compound & space group & case & theory & remark & result & experimental value \\
\hline
LiBa2CuSb2 & P-6m2 & - & PET-OMat-S (machine-learned potential) & without LO-TO splitting & highest optical phonon frequency at Γ 358 cm-1 & - \\
WIr2 & C2/m & - & PET-OMat-S (machine-learned potential) & - & ΔHf -0.24 eV/atom & - \\
MgCd2ZnTe4 & R3m & R3m order with 10% unlike pairs & r²SCAN & - & volume per atom 33.2 Å³/atom & - \\
HfPdNiGa & F-43m & - & r²SCAN & - & calculated electronic band gap 0.00 eV & - \\
ZrV2N & Cmmm & - & PET-OMAD-S (machine-learned potential) & without LO-TO splitting & highest optical phonon frequency at Γ 637 cm-1 & - \\
BaFeGeO6 & P312 & - & PBEsol+SOC & - & calculated electronic band gap 0.00 eV & - \\
Y3Sc2Ga2N7 & I4/mmm & - & HSE & - & calculated electronic band gap 1.25 eV & - \\
SrMg2Sb2O8 & P-3 & - & HSE & - & effective mass of electrons 0.47 m₀ & - \\
monoclinic AgCNS & - & - & HSE & - & calculated lowest direct band-gap energy E_dir 3.822 eV & - \\
Ru4Au5 & I4/mmm & - & r2SCAN+rVV10 & - & volume per atom 15.6 Å³/atom & - \\
Gd2CoAl4Ge2 & I4/mmm & - & MACE-MPA-0 (machine-learned potential) & - & volume per atom 18.9 Å³/atom & - \\
IrCoRhAl4 & Amm2 & +2% equibiaxial strain in (001), other strain components zero & PET-OMat-S (machine-learned potential) & - & E_strained − E_unstrained 12.68 meV atom⁻¹; direction-averaged in-plane stress σip (positive for tension) 6.674 GPa & - \\
Ag2HgGeSOTe2 & P1 & +0.5% (001) biaxial strain & r²SCAN & doubtful: it relaxed to a cell whose proportions differ from the given one's by over 8% & calculated lowest direct band-gap energy E_dir 0.181 eV & - \\
InGa2NAsP & Pm & - & SevenNet-0 (machine-learned potential) & - & ΔHf -0.18 eV/atom & - \\
ZrSeTe & P63mc & - & r2SCAN+D3(BJ) & - & ΔHf -1.31 eV/atom & - \\
TiPt2S2Se4 & P-3m1 & - & rev-vdW-DF2 & - & ΔHf -0.70 eV/atom & - \\
Fe3Ni & Immm & - & PBEsol+SOC & - & magnetization M 2.06 μB/atom & - \\
CCl2OS & P21/c & - & r2SCAN+D3(BJ) & - & ΔHf -0.54 eV/atom & - \\
Mn3Ge & Pm-3n & - & MACE-MPA-0 (machine-learned potential) & - & B0 119 GPa & Mn3Ge (hexagonal, P63/mmc): bulk modulus 66 GPa (resonant ultrasound spectroscopy) \\
Mn2CoSi3 & Cmmm & +1.5% axial strain in the [100] direction & r²SCAN & - & lattice parameter a 5.008 Å; lattice constant b 8.243 Å; unit-cell edge length c 3.930 Å; crystallographic density Dx 5.181 g/cc; mean NN distance 2.413 Å; minimum first-shell coordination distance d_min of Co 2.411 Å & - \\
ordered Ti0.25Zr0.75S0.25Se1.75 & P3m1 & +2.4% (0001) biaxial strain & r2SCAN+D3(BJ) & - & E_strained − E_unstrained 11.87 meV atom⁻¹; direction-averaged in-plane stress σip (positive for tension) 3.140 GPa & - \\
Co2WSi2 & I4/mmm & - & r²SCAN & - & volume per atom 12.1 Å³/atom & - \\
ordered Hf1.5Ti0.5BiAs & P-3m1 & P-3m1 ordered phase, 50% dissimilar pairs & vdW-DF3-opt1 & - & electronic DOS in a window of about ±0.4 eV centered on the Fermi energy 0.383 states/eV per atom & - \\
ordered MgZr0.5Ti0.5O3 & R3 & +3% (11-20) biaxial strain & mTASK & - & median ħω of optical transitions 8.697 eV & - \\
ordered Hf0.5Zr0.5S0.25Se1.75 & P3m1 & +1.5% (0001) biaxial strain & r2SCAN+rVV10 & - & strain perpendicular to the (0001) plane -0.732 % & - \\
NaAgS & Cmme & - & DD-r2SCANH & - & calculated electronic band gap 3.88 eV & - \\
1T-Nb2CS2 & P-3m1 & - & r2SCAN+D3(BJ) & - & lattice parameter a 3.272 Å; unit-cell edge length c 8.568 Å; crystallographic density Dx 5.476 g/cc; mean NN distance 2.334 Å; minimum first-shell coordination distance d_min of C 2.232 Å; distance from carbon to the furthest atom in its first coordination sphere 2.232 Å & a = 3.269, c = 8.547 Å (diffraction) \\
NaGaCr2O8 & C2/m & - & B3PW91 & - & calculated electronic band gap 3.95 eV & - \\
cubic perovskite BaVO3 & - & - & revTPSS & - & electronic DOS in a window of about ±0.2 eV centered on the Fermi energy 0.372 states/eV per atom; electron spin polarization in an energy window around EF 53.59 %; largest atomic spin magnetic moment 0.868 μB & - \\
cubic GeTe & - & at a pressure of 2 GPa & PET-OMat-S (machine-learned potential) & - & volume per atom 26.0 Å³/atom & GeTe (Fm-3m) at ambient pressure: volume 27.27 Å³/atom (diffraction) \\
TaRuAgO6 & P312 & - & HSE & - & largest atomic spin magnetic moment 1.974 μB & - \\
D022 NbPd3 & - & +1.2% (001) biaxial strain & GGA-PBEsol & - & reflectance (589 nm) 54.99 %; n at 589 nm 5.137; optical constant k at λ = 589 nm 2.826; n at 193 nm 0.921; optical constant k at λ = 193 nm 2.290 & - \\